Compound, Space group, System, Theory, Result, experiment
rosiaite-type CaSb2O6, -, under uniaxial strain of +0.75% in the [1-100] direction, SevenNet-0 (machine-learned potential), volume per atom 13.9 Å^3/atom, "unstrained CaSb2O6 (P-31m): volume 13.27 Å³/atom (294 K, diffraction)"
Zn2PI, "P3m1, no. 156", -, DFT-LDA, B_0 43 GPa, -
orthorhombic GeS, -, -, rVV10, volume per atom 22.2 Å^3/atom, volume 20.48 Å³/atom (diffraction)
InAlNSb, "P3m1, no. 156", -, PET-OMat-S (machine-learned potential), enthalpy of formation -0.01 eV atom⁻¹, -